PBE+U run on tetragonal sodium palladium iron fluoride NaPdFeF6 (P42nm) finished: largest on-site spin moment = 4.380 μ_B
DFT-r2SCAN run on orthorhombic sodium chromium fluoride NaCrF3 (Cmcm) finished: largest on-site spin moment = 3.693 μ_B
vdW-DF-C09 run on MnP-type FeP (Pnma), +1% biaxial strain in the (010) plane finished: largest on-site spin moment = 0.571 μ_B; vs lab value: unstrained FeP (Pnma): ordered moment = 0.37 μB (for Fe, 4.2 K, Fe II site)
PBE+U run on trigonal gold cadmium vanadium fluoride AuCdVF6 (P-31c) finished: largest on-site spin moment = 1.890 μ_B
DFT-r2SCAN run on RbCrPbO4 (Pnma) finished: largest on-site spin moment = 0.970 μ_B
DFT-r2SCAN run on Rb2Fe4Zn2O7 (P42/mnm) finished: largest on-site spin moment = 3.530 μ_B
DFT-PBEsol run on orthorhombic CrGeO4 (Cmmm) finished: largest on-site spin moment = 2.053 μ_B
DFT-PBE run on orthorhombic hafnium niobium titanium oxide HfNbTiO6 (Imm2) finished: largest on-site spin moment = 0.404 μ_B
DFT-r2SCAN run on PbVO3 (P4mm), +1.6% biaxial strain in the (110) plane finished: largest on-site spin moment = 1.013 μ_B, E_strained − E_unstrained = 3.030 meV atom⁻¹, mean in-plane stress (negative in compression) = 2.518 GPa
PBE+U run on orthorhombic CrO4V (Cmcm), -0.5% strain applied along the [001] axis finished: largest on-site spin moment = 2.819 μ_B; vs lab value: unstrained CrO4V (CrO4V type, Cmcm): ordered moment = 2.1 μB (for Cr, neutron diffraction)
DFT-PBE run on hexagonal B2Co6Sn5 (P-62m) finished: largest on-site spin moment = 0.000 μ_B
DFT-PBE run on MnBi2Te4, sheet finished: largest on-site spin moment = 4.064 μ_B
PBE+U run on K3CrO3 (I-43m) finished: largest on-site spin moment = 2.850 μ_B
DFT-HSE06 run on rhombohedral chromium selenide Cr2Se3 (R-3), +1.5% strain applied along the [0001] axis finished: largest on-site spin moment = 3.060 μ_B; vs lab value: unstrained Cr2Se3 (R-3): ordered moment = 2.6 μB (for Cr, 6.5 K, quoted from the magnetic structure study of Adachi et al.)
DFT-PBEsol run on cubic cerium phosphide CeP (Fm-3m) finished: largest on-site spin moment = 0.323 μ_B; vs lab value: ordered moment = 0.81 μB (for Ce)
r²SCAN+rVV10 run on A-type Gd2O3 finished: largest on-site spin moment = 6.751 μ_B